r²SCAN run on Pd2Al (space group No. 62) finished: ρ = 9.26 g cm⁻³, energy above the lowest-energy combination of other phases = -28 meV atom⁻¹, atomisation energy per atom = 4.76 eV/atom, electronic DOS g(E_F) = 0.37 per eV per atom [measured: density = 9.339 g/cm³ (X-ray)]
r²SCAN run on V3P (space group P42/n), (110) surface finished: E_surf = 2.18 J/m2
the Boltzmann equation for a metal (on r²SCAN's electron-phonon coupling, with PBEsol's spin-orbit correction) run on TaAl2 (space group No. 62) finished: electron λ_mfp (300 K, r2SCAN, any SOC correction applied) = 6.7 nm, intrinsic (phonon-limited) resistivity ρ at 300 K = 28.31 μΩ cm, 300 K resistivity of 8-nm-wide square nanowires from r2SCAN, corrected for spin-orbit interaction where applicable = 41.4 μΩ cm, Drude relaxation time at 300 K (r2SCAN, with any spin-orbit correction) = 12.0 fs, r2SCAN electrical resistivity anisotropy ratio (max/min, including any SOC correction) = 1.82, r2SCAN electron-phonon resistivity at 300 K in the lowest-resistivity direction, including any SOC correction = 23.01 μΩ cm
r²SCAN+rVV10 run on Cs6TiS4 (space group No. 186) finished: formation energy from the elements = -1.33 eV/atom
r²SCAN run on lanthanum borogermanate stillwellite (space group No. 144) finished: atomic volume = 12.2 Å3/atom [measured: volume = 12.23 Å³/atom (diffraction)]
r²SCAN run on Hf2MoSi2 (space group P4/mbm) finished: total magnetic moment per atom = 0.00 μB/atom
r²SCAN run on Fe3NiN (space group Pm-3m) finished: formation energy from the elements = -0.05 eV/atom
the Bethe-Salpeter equation (on r²SCAN's bands) run on sodium metasilicate (space group No. 36) finished: BSE-calculated electron–hole binding energy of the lowest-lying spin-singlet exciton = 1.291 eV, singlet–triplet energy gap ΔE_ST = 221.4 meV, oscillator strength f of the lowest-energy bright exciton, maximized over light polarization = 1.5 per nm³, total oscillator strength of the first bright excitonic transition = 0.49 per nm³, energy difference ΔE between the first non-dark singlet state and the lowest singlet state = 0.000 meV, E(first bright exciton) − E(S_1) = 0.000 meV
HSE06 run on InAl3N4 (space group Cm) finished: total magnetic moment per atom = 0.00 μB/atom
r²SCAN run on Sc3Cu3Zn (space group No. 63) finished: formation energy from the elements = -0.25 eV/atom
Boltzmann equation in r²SCAN run on Gd3AlO6 (space group No. 36) finished: relative coherence contribution to the lattice thermal conductivity at 300 K (BTE, r2SCAN) = 7.61 %, mean relative phonon linewidth at 300 K (r2SCAN) = 2.0 %
HSE06 run on ordered Mg0.2Hg0.8Te (space group No. 119) (remark: k-mesh untested) finished: phonon thermal conductivity along a at 300 K from the BTE with HSE06 force constants = 1.13 W/(m·K), BTE-calculated LTC along the b axis at 300 K using HSE06 = 1.13 W/(m·K), BTE-predicted c-direction phonon thermal conductivity κ_ph at 300 K in HSE06 = 0.88 W/(m·K), average lattice thermal conductivity without isotope scattering at 300 K from the Boltzmann transport equation using HSE06 = 1.05 W/(m·K), largest principal value of the lattice thermal conductivity tensor at 300 K (HSE06, phonon BTE) = 1.13 W/(m·K)
PBEsol run on Ti2CN (space group Imma) finished: atomic volume = 9.6 Å3/atom
r²SCAN+rVV10 run on pseudobrookite-type Ga2TiO5, (043)-oriented surface finished: E_surf = 1.20 J/m2
r²SCAN+rVV10 run on MgCdS2 (space group P-4m2) finished: formation energy from the elements = -1.21 eV/atom
r²SCAN run on breathing pyrochlore LiInCr4S8 finished: total magnetic moment per atom = 0.86 μB/atom
an optimally tuned hybrid (PBE-based) run on ZnSc2O4 (space group No. 227) finished: tuned percentage of short-range HF exchange = 27.0 %, position variance ⟨r²⟩ − ⟨r⟩² of the tuning Wannier function = 1.09 Å²
r²SCAN+rVV10 run on Cu3Ga3Te4Se2 (space group No. 5), (510)-oriented surface finished: E_surf = 0.55 J/m2
r²SCAN, from the optical spectrum run on Y3MnCo8 (space group No. 160) finished: ħω_p (Drude) = 2.91 eV
r²SCAN+rVV10 run on Ca3Bi4 (space group No. 63) finished: G = 15 GPa, Young's modulus (Y) = 40 GPa
r²SCAN run on La3BiO7 (space group Cmcm) finished: computed E_g = 1.83 eV
r²SCAN run on In5As3S3 (space group No. 8) finished: formation energy from the elements = -0.53 eV/atom
the Boltzmann equation for a metal (on r²SCAN's electron-phonon coupling, with PBEsol's spin-orbit correction) run on YAgSb2 (space group No. 129) finished: electron λ_mfp (300 K, r2SCAN, any SOC correction applied) = 9.8 nm, phonon contribution to the electrical resistivity at 300 K at the r2SCAN level, with any spin-orbit coupling (SOC) correction included = 28.79 μΩ cm, 300 K resistivity of 8-nm-wide square nanowires from r2SCAN, corrected for spin-orbit interaction where applicable = 47.9 μΩ cm, Drude relaxation time at 300 K (r2SCAN, with any spin-orbit correction) = 10.6 fs, resistivity anisotropy ρ_max/ρ_min = 6.32, electrical resistivity due to phonon scattering at 300 K along the least resistive direction = 20.71 μΩ cm
HSE06, on the structure from r²SCAN+U, of the electrons alone, at long wavelengths run on In2V2O7 (space group No. 12) finished: index of refraction calculated with HSE06 = 2.325, birefringence at the HSE06 level = 0.495